Simulation summary

Formula & Symmetry & System & Method & Result & lab value \\
\hline
MgGeN2 & P3m1 & - & PBEsol & incompressibility 138 GPa & - \\
ordered InP$_{0.5}$As$_{0.25}$Sb$_{0.25}$ & No. 160 & +0.8% biaxial strain parallel to (0001) & PET-MAD-S 1.6 (machine-learned potential) & average volume per atom 29 Å^3/atom & - \\
face-centered cubic Mo & - & - & MACE-MPA-0 (machine-learned potential) & average volume per atom 16 Å^3/atom & Mo (Im-3m): volume 15.59 Å³/atom (diffraction) \\
Y$_{2}$Sc$_{4}$AlN$_{7}$ & No. 44 & [100] axis strained uniaxially by +1% & PBE & a-axis lattice constant 3.265 angstrom; unit cell dimension b 4.622 angstrom; lattice parameter c 22.66 angstrom; density ρ 4.686 g cm⁻³; mean distance to the closest neighbouring atom 2.247 angstrom; minimum distance from N to its nearest neighbors 2.151 angstrom & - \\